We ran AM05 on CuAg4In3 (P-6m2) (remark: doubtful: it includes the strain energy of another functional's geometry) and found that its heat of formation is 0.12 eV per atom.
When Mg6TiNb2Pb3 (C2/m) is calculated with LDA, the average DOS within approximately ±0.4 eV of the Fermi level is 0.735 states/eV per atom.
We ran r2SCAN on TiW2Ta2 (C2/m) and found that its average DOS within approximately ±0.2 eV of the Fermi level is 0.968 states/eV per atom.
We ran r2SCAN on Au2GeSb (R-3m) and found that its average DOS within approximately ±0.2 eV of the Fermi level is 0.421 states/eV per atom, its mean Fermi speed is 11.01 10⁵ m/s, its directionally averaged bare plasma frequency is 9.039 eV, its ab-plane unscreened plasma frequency is 9.242 eV, its ħω_p,c is 8.617 eV and its directionally averaged resistivity–mean free path product is 8.028 10⁻¹⁶ Ω m².
We ran r2SCAN on PdKRbH2 (I4mm) and found that its CBM effective mass is 0.35 m_e.
As measured, Ga3P2Sb (alloy, F-43m) has a highest zone-centre phonon of 335 cm⁻¹ (film, Raman scattering). When Ga3P2Sb (Cm) is calculated with PBEsol (remark: without LO-TO splitting), the highest optical phonon frequency at Γ is 361 cm-1.
We ran MACE-MPA-0 (machine-learned potential) on PbPtLi2Sr (I4mm) (remark: without LO-TO splitting) and found that its highest optical phonon frequency at Γ is 323 cm-1.
When LiTaN2 (I-42d) is calculated with LDA (remark: doubtful: it includes the strain energy of another functional's geometry), the heat of formation is -1.20 eV per atom.
We ran PBEsol on NaCd2InS4 (I-42m) and found that its hole effective mass (harmonic mean over directions) is 0.441 m_e, its isotropic shear modulus μ (Hill approximation) is 13.14 GPa, its Young's modulus (Voigt–Reuss–Hill average) is 36.15 GPa, its c11 is 61.78 GPa, its c12 is 43.27 GPa and its c13 is 43.55 GPa.
We ran r²SCAN+D3(BJ) on ordered Ta1.5Nb0.5CSe2 (Cm) and found that its mean separation ⟨d⟩ between niobium and its 3 closest neighbors is 2.256 Å and its mean separation ⟨d⟩ between tantalum and its 3 closest neighbors is 2.230 Å.
We ran r2SCAN on K2GeCl6 (I4/m) (+4.5% [100]/[001] shear strain) and found that its strain energy is 1.213 meV per atom and its τ_shear is 0.344 GPa.
When HfSr2S4 (Pbam) is calculated with r2SCAN, the hole effective mass (harmonic mean over directions) is 0.643 m_e.